DFT results

Task: estimate the PET-OMat-S (machine-learned potential) result for Ba2AlP2 (Cmc21) (remark: without LO-TO splitting).
Answer: ω_max(Γ) 395 1/cm

Q: What does LDA+U give for Na2UO4 (Cmmm) (remark: without LO-TO splitting)?
A: The ω_max(Γ) is 722 1/cm.

Q: What does N12 give for BaMgAg2Ta2O8 (P-3) (remark: without LO-TO splitting)?
A: The ω_max(Γ) is 879 1/cm.

Q: What does MACE-MPA-0 (machine-learned potential) give for Ta3Ru2 (R-3m) (remark: without LO-TO splitting)?
A: The ω_max(Γ) is 140 1/cm.

Task: estimate the PBEsol result for Zr3TaIn2C2 (P3m1) (remark: without LO-TO splitting).
Answer: ω_max(Γ) 614 1/cm

Task: estimate the PBEsol result for Mg2BeCd3Se6 (P3m1) (remark: without LO-TO splitting).
Answer: ω_max(Γ) 522 1/cm

Task: estimate the PET-MAD-S 1.6 (machine-learned potential) result for CaZnSeTe (R3m) (remark: without LO-TO splitting).
Answer: ω_max(Γ) 244 1/cm

Task: estimate the SevenNet-l3i5 (machine-learned potential) result for Sr4Sb2S (I4/mmm) (remark: without LO-TO splitting).
Answer: ω_max(Γ) 306 1/cm

Task: estimate the MACE-MPA-0 (machine-learned potential) result for Cu2CrGeSe4 (Pmn21) (remark: without LO-TO splitting).
Answer: ω_max(Γ) 227 1/cm

Task: estimate the HSE06 result for Sc2YS (R-3m) (remark: without LO-TO splitting).
Answer: ω_max(Γ) 324 1/cm

Q: What does PBEsol give for rutile SnO2 (remark: without LO-TO splitting)?
A: The ω_max(Γ) is 733 1/cm.
Experimentally, it has a highest zone-centre phonon of 779.5 cm⁻¹ (rutile, powder, 80 K, Raman spectroscopy).

Q: What does GFN1-xTB (tight binding) give for B3N2As (R32) (remark: doubtful: it relaxed to a cell whose proportions differ from the given one's by over 8%; without LO-TO splitting)?
A: The ω_max(Γ) is 1164 1/cm.

Q: What does PBEsol give for CuFe2Se4 (C2/m) (remark: without LO-TO splitting)?
A: The ω_max(Γ) is 271 1/cm.

Task: estimate the PBEsol result for Zr3Ir2RhIn3 (P-62m) (remark: without LO-TO splitting).
Answer: ω_max(Γ) 221 1/cm

Q: What does PET-OMat-S (machine-learned potential) give for IrCo2Ni2 (C2/m) (remark: without LO-TO splitting)?
A: The ω_max(Γ) is 259 1/cm.

Q: What does HSE06+D3(BJ) give for C7H12Cl6N6O6 (C2) (under 1 GPa) (remark: without LO-TO splitting)?
A: The ω_max(Γ) is 3822 1/cm.

Task: estimate the PET-OMat-S (machine-learned potential) result for TaFe6Al (P4/mmm) (remark: without LO-TO splitting).
Answer: ω_max(Γ) 350 1/cm

Task: estimate the rVV10 result for C10H16O5 (P1) (remark: without LO-TO splitting).
Answer: ω_max(Γ) 3345 1/cm

Task: estimate the MACE-MPA-0 (machine-learned potential) result for Ba2Al2O5 (Immm) (remark: without LO-TO splitting).
Answer: ω_max(Γ) 1014 1/cm

Task: estimate the optB88-vdW result for Ge3STe2 (Cm) (remark: without LO-TO splitting).
Answer: ω_max(Γ) 224 1/cm

Q: What does PBEsol give for Mn2Fe3Rh2Ni3 (P4/mmm) (remark: without LO-TO splitting)?
A: The ω_max(Γ) is 288 1/cm.

Q: What does PET-OMat-S (machine-learned potential) give for CrTa4NbGe6 (P2/m) (remark: without LO-TO splitting)?
A: The ω_max(Γ) is 260 1/cm.

Q: What does rVV10 give for C4H6N4O4 (R-3) (under 2 GPa) (remark: without LO-TO splitting)?
A: The ω_max(Γ) is 3410 1/cm.

Task: estimate the PET-MAD-S 1.6 (machine-learned potential) result for TiIr2 (Fd-3m) (remark: without LO-TO splitting).
Answer: ω_max(Γ) 307 1/cm

Q: What does EAM (force field) give for CoPdNi3 (Imm2) (remark: without LO-TO splitting)?
A: The ω_max(Γ) is 284 1/cm.

Task: estimate the MACE-MPA-0 (machine-learned potential) result for TaNb2W4Ti (R-3m) (remark: without LO-TO splitting).
Answer: ω_max(Γ) 286 1/cm

Task: estimate the EAM (force field) result for FeNiCu2 (I-4m2) (remark: without LO-TO splitting).
Answer: ω_max(Γ) 286 1/cm

Task: estimate the PBEsol result for RhCo2Ru2Al5 (P4/mmm) (remark: without LO-TO splitting).
Answer: ω_max(Γ) 409 1/cm

Q: What does PBEsol give for Ag2ZnSiSe2Te2 (C2) (remark: without LO-TO splitting)?
A: The ω_max(Γ) is 382 1/cm.

Task: estimate the optB88-vdW result for CsRbBrI (P4/mmm) (-3% strain applied along the [100] axis) (remark: without LO-TO splitting).
Answer: ω_max(Γ) 96 1/cm

Task: estimate the PET-OMat-S (machine-learned potential) result for Na2ZnMnCl6 (R3) (remark: without LO-TO splitting).
Answer: ω_max(Γ) 261 1/cm

Task: estimate the MACE-MPA-0 (machine-learned potential) result for ordered Al2Te1.5Se1.5 (Cm) (remark: without LO-TO splitting).
Answer: ω_max(Γ) 382 1/cm